Compound	Space group	System	Theory	E_form [eV atom⁻¹]	lab value
cubic V6MnGa	Pm-3	-	DFT (r2SCAN)	-0.17	-
tetragonal Ba24MnSn7O40	I-4	-	DFT (r2SCAN)	-2.57	-
orthorhombic neodymium ferrite	-	-	DFT (r2SCAN)	-2.75	formation enthalpy = -1358 kJ/mol (298.15 K, solid-state electrochemical cells and DSC)
tetragonal MoPd7	I4/mmm	-	DFT (r2SCAN)	-0.06	-
monoclinic CoRu3Ga	Cm	-	DFT (r2SCAN)	0.06	-
tetragonal La5N4	I4/m	-	DFT (r2SCAN)	-1.36	-
monoclinic Cd2ZnTe3	Cc	-	DFT (r2SCAN)	-0.56	-
tetragonal Ba2AgGa7	P-4m2	-	DFT (r2SCAN)	-0.46	-
monoclinic Tm2Rh3Ge5	C2/c	-	DFT (r2SCAN)	-0.80	-
MnIr4Ga3	Pmmm	-	DFT (r2SCAN)	-0.47	-
tetragonal Ta2ZnGa2Al3	P-4m2	-	DFT (r2SCAN)	-0.26	-
orthorhombic Sr2AgO3	Immm	-	r²SCANh	-2.08	-
orthorhombic K2PtAs2	Cmcm	-	r²SCANh	-0.65	-
orthorhombic ThCuAl2	Cmcm	-	DFT (r2SCAN)	-0.48	-
monoclinic Ba3Ga2O6	C2/c	-	DFT (r2SCAN)	-2.59	-
trigonal CaZn4O5	P3m1	-	r²SCAN+rVV10	-1.88	-
cubic NbMo	Pm-3m	-	DFT (r2SCAN)	-0.13	-
tetragonal PbY2O2	I4/mmm	-	DFT-PBEsol	-2.63	-
tetragonal SrEu4O5	I4/m	-	DFT (r2SCAN)	-3.01	-
monoclinic Na2ZnGeO4	Pc	-	hybrid DFT (HSE06)	-1.79	-
monoclinic MoRu2	C2/m	-	DFT (r2SCAN)	0.01	-
monoclinic Mo12N8F	Cm	spin-unpolarized	DFT (r2SCAN)	-0.44	-
monoclinic Mn13Ge2	C2/m	-	DFT (r2SCAN)	-0.07	-
tetragonal FeCrTeO6	P4_2nm	-	DFT (r2SCAN)	-1.66	-
CaMn2O4	Pbcm	-	DFT (r2SCAN)	-2.50	-
CsSH	P21/m	-	r²SCAN+rVV10	-0.94	CsSH (Pm-3m): formation enthalpy = -263.2 kJ/mol
2H-VS2	P63/mmc	-	r²SCAN+rVV10	-1.05	-
orthorhombic Th2Ir4Ga3	Cmce	-	DFT (r2SCAN)	-0.88	-
orthorhombic Na2HPO3·5H2O	Pmn2_1	-	DFT (r2SCAN)	-1.35	formation enthalpy = -684.2 kcal/mol for Na2HPO3(H2O)5 (298 K)
monoclinic Sr2GeS4	P2_1/m	-	DFT (r2SCAN)	-1.64	-
orthorhombic Al5Sb3Te3	Pmm2	-	r²SCAN+rVV10	-0.36	-
MgAgSb	F-43m	-	DFT (r2SCAN)	-0.27	-